Benchmark for Gd-211 (BaGd2CuO5)

Static dielectric constant: calculated: r²SCAN+U, with HSE06's ε∞ 19.5; LDA 23.5; BLYP 28.2; PBE+D3 23.4; HSEsol 18.9; revPBE+D3 23.1; PBE 26; B3LYP 22.3; HSE06+D3 17.9; RPBE 29.4; revPBE 28.4 | expt.: 16 (at 11.05 GHz)
Volume: calculated: RPBE 15 Å³/atom; revPBE+D3 14.08 Å³/atom; PBE0 14.14 Å³/atom; LDA 13.3 Å³/atom; PBEsol 13.79 Å³/atom; HSE06+D3 13.65 Å³/atom; r2SCAN 14.13 Å³/atom; PBE 14.47 Å³/atom; HSE06 14.14 Å³/atom; B3LYP 14.67 Å³/atom; PBE+D3 14.08 Å³/atom; revPBE 14.85 Å³/atom; r²SCANh 14.07 Å³/atom; r²SCAN+rVV10 13.95 Å³/atom | expt.: 14.16 Å³/atom (diffraction)